Relaxed structures from a DFT study of Ge on Sr's site in SrTiO3 (Pm-3m)

They can include metastable forms and reference structures, such as a clean host or a free molecule. Learned potentials proposed many of the starting structures, and made any amorphous part.

A periodic cell (GeO36Sr11Ti12), relaxed in r2SCAN with forces of up to 0.13 eV/Å left:
60
Lattice="3.9067 7.8133 3.9067 3.9067 3.9067 -7.8133 -3.9067 7.8133 -3.9067" pbc="T T T"
Ti 1.889 13.626 -9.806
O 0.039 9.672 -9.685
O 1.947 11.739 -9.567
O 1.969 6.111 -7.795
O 2.007 9.627 -7.786
Sr -0.021 11.723 -7.846
O 1.986 13.827 -7.794
O -1.803 7.851 -6.01
O 2.057 11.74 -5.975
Ti 1.945 5.872 -5.919
Ti 1.907 9.756 -5.896
O 0.026 9.879 -5.876
O 0.019 13.618 -5.864
Ti 1.925 13.659 -5.889
O 3.936 6.026 -5.789
Ti -2.011 9.737 -5.812
O 3.948 9.715 -5.8
O 3.936 13.743 -5.829
O 1.89 7.838 -5.673
O 1.898 15.659 -5.726
O 5.899 11.741 -5.517
Ge 7.226 11.37 -4.065
O 1.967 2.151 -3.907
O 1.948 5.699 -3.904
O -1.85 5.952 -3.89
Sr -0.036 7.812 -3.926
Sr 3.892 7.816 -3.9
O -1.87 9.722 -3.889
O 6.032 9.739 -3.885
O 1.951 9.927 -3.887
Sr -0.004 11.707 -3.938
Sr 3.832 11.733 -3.904
O 1.941 13.567 -3.889
Sr 3.904 15.632 -3.914
O 5.994 11.744 -2.196
O 2.054 7.83 -2.092
Ti 1.922 5.842 -2.006
Ti -2 5.899 -2.005
Ti 1.91 9.756 -1.982
O 3.939 9.871 -1.961
O -1.833 11.753 -2.049
O 3.939 13.596 -1.974
Ti 1.93 13.69 -1.951
O 0.031 5.954 -1.922
O 0.022 9.701 -1.928
Ti 5.829 9.753 -1.881
O 0.026 13.803 -1.915
O 1.915 3.944 -1.782
O 1.895 11.738 -1.803
Sr -0.02 3.89 -0.041
O 1.976 6.062 0.038
Sr -0.029 7.819 -0.028
Sr 3.899 7.808 0.012
O 1.96 9.59 0.036
Sr -0.013 11.711 -0.019
Sr 3.874 11.734 -0.013
O 2.044 11.732 1.822
Ti 1.907 5.795 1.88
Ti 1.94 9.822 1.941
O 3.937 9.773 1.902
